DFT results

wurtzite MgTe | r²SCAN+rVV10 | cell volume per atom: 33.4 A^3/atom; vs experiment: volume = 32.42 Å³/atom (diffraction)
AgCoF6 [P-1] | r²SCAN+U | calculated smallest direct gap: 0.90 eV
K₂SeBr₆ [Fm3̄m] | HSE06 | calculated VBM–CBM gap: 2.27 eV
HfCrSi [Pnma] | r²SCAN | maximum atomic magnetic moment μ_max: 2.52 μ_B | saturation magnetization: 0.00 T | abs(P(E_F)): 0.00 % | E(lowest non-FM order) − E(FM): -220 meV per magnetic atom